Computed values

α-PbO2(010) surface, 5.9 Å film
functional: HSE
IP: 8.50 eV

Mg1 Se4 Si1 Tl2(100) surface [No. 121], 11.9 Å film
functional: HSE
CBM depth below vacuum: 4.88 eV

C2 N2 Nb3 Ta1(11-20) surface [No. 187], 6.0 Å film
functional: mBEEF
mean density of states in a window of roughly ±0.2 eV centred on E_F: 0.530 states/eV per atom

C5 Ti3 V2 [No. 12], neutral vanadium-on-titanium antisite defect (site 2 of 2), 30-atom cell
functional: r²SCAN
average outward displacement of the defect's nearest neighbors: -0.029 Å
maximum change in position of a host atom: 0.032 Å

Ag1 Ga1 Zn2(110) surface [No. 123], 9.6 Å film
functional: HISS
remark: doubtful
mean density of states in a window of roughly ±0.2 eV centred on E_F: 0.182 states/eV per atom

As2 B1 Rb3 [No. 15], gallium on the boron site, 12.5% Ga
functional: HSE
unit cell dimension a: 10.11 Å
lattice constant b: 9.576 Å
lattice constant c: 9.531 Å
average bond length at the dopant site (2 nearest neighbors): 2.229 Å
change in cell volume per atom: 2.196 %

Co1 Rh1 Sc1 Sn1 [No. 47]
functional: GGA-PBEsol
bulk modulus B: 156 GPa

BaGa [I4/mmm], neutral Ba vacancy (12-fold site), 64-atom cell, Ba-rich
functional: MACE-MPA-0 (machine-learned potential)
E_f: 1.29 eV

Al4 Mo1 Nb1 Pt2 [No. 25], neutral vacancy on the molybdenum sublattice, 32-atom cell
functional: r²SCAN
average outward displacement of the defect's nearest neighbors: 0.041 Å
maximum change in position of a host atom: 1.026 Å

Hf1 Mg3 Sc4(110) surface [No. 123], 9.1 Å film
functional: r²SCAN
average nearest-neighbour interatomic distance: 3.067 Å
slab thickness d between the centres of the outermost atoms: 6.849 Å
separation of the closest pair of atoms: 2.933 Å

Cd1 I2 [No. 166], sheet, 3 layers
functional: HSE06+D3
average nearest-neighbour interatomic distance: 3.002 Å
separation of the outermost nuclei along the surface normal: 17.52 Å
average interlayer distance d: 7.051 Å

Al1 O6 Sc1 Y2(11-20) surface [No. 148], 8.2 Å film
functional: N12
remark: doubtful: it includes the strain energy of another functional's geometry
surface energy per unit area: 1.16 J/m^2

Ti6Al2O [P-3m1], (0001) surface, 4.6 Å film
functional: vdW-DF-C09
remark: doubtful: it includes the strain energy of another functional's geometry
surface energy per unit area: 2.61 J/m^2

Mo1 Nb4(100) surface [No. 87], 10.9 Å film
functional: HSE
WF: 3.90 eV

wurtzite GaP, palladium on the gallium site, 1 in 18
functional: r2SCAN+D3(BJ)
remark: doubtful: the moment doesn't fit the electron count, so bands are partly filled on this k-mesh
calculated largest energy gap near the Fermi level: 1.153 eV
calculated E_LUMO − E_HOMO: 0.000 eV
expt.: GaP (wurtzite, P63mc): band gap = 2.13 eV (nanostructure, 4 K)

La1 Si3 Sr1(100) surface [No. 63], 9.0 Å film
functional: r²SCAN
remark: doubtful
mean density of states in a window of roughly ±0.2 eV centred on E_F: 0.697 states/eV per atom

Bi1 Y1 Zr1(100) surface [No. 129], 10.8 Å film
functional: N12
WF: 3.30 eV

Cu1 I1 O6 Sr1(11-20) surface [No. 149], 10.3 Å film
functional: HSE
maximum local spin moment: 0.800 Bohr magnetons

Co1 Mn2 O1 S5 [No. 8]
functional: HSE
calculated E_g: 0.00 eV

Ag6 Ge1 O8 S1 [No. 141]
functional: r²SCAN
unit cell dimension a: 6.981 Å
lattice constant c: 18.30 Å
expt.: a = 7.149, c = 18.063 Å (diffraction)

cubic perovskite RbPbBr3
functional: HSE
directionally averaged hole effective mass (harmonic mean): 0.169 m_0

Ge1 In2 Te1(110) surface [No. 122], 6.8 Å film
functional: HSE
calculated smallest direct gap: 1.019 eV

Ni4Zn [R-3m], (10-11) surface, 4.3 Å film
functional: HSE
remark: doubtful: the cells may be in different spin or electronic states, so their differences needn't come from the stated change
mean density of states in a window of roughly ±0.2 eV centred on E_F: 0.238 states/eV per atom
near-E_F spin polarization: 0.61 %
maximum local spin moment: 1.074 Bohr magnetons

Li1 Te2 Ti1(10-10) surface [No. 164], 10.1 Å film
functional: HSE
remark: doubtful
calculated E_g: 0.90 eV

C1 Ta1 Zr1, (110) film, about 9 Å thick (on the ordered crystal's own axes), with B for the outermost C
functional: HSE
WF: 3.22 eV

Ge3 Sb2 Se1 Te5 [No. 1], tin on the germanium site (site 2 of 3), 1 in 9
functional: r2SCAN+rVV10
remark: doubtful
mean density of states in a window of roughly ±0.4 eV centred on E_F: 0.224 states/eV per atom

SrMg2O3 [Immm], (010) surface, 8.3 Å film
functional: r2SCAN+D3(BJ)-ATM
surface energy per unit area: 1.23 J/m^2

Br2 I2 In2 Sn1(110) surface [No. 12], 12.4 Å film
functional: HSEsol
IP: 5.92 eV

Se3 Ti2(010) surface [No. 11], 8.8 Å film
functional: GGA-PBEsol
surface energy per unit area: 0.83 J/m^2

Cd1 Hg4 Mg1 S6 [No. 8]
functional: r²SCAN
bulk modulus B: 59 GPa

V2CdBr6, neutral Br vacancy (next to 3 V) in a sheet, 27-atom cell
functional: HSE
remark: not the ground state
IP: 5.02 eV

Ba1 Ca8 Sr4(110) surface [No. 12], 15.5 Å film
functional: r²SCAN
surface energy per unit area: 0.51 J/m^2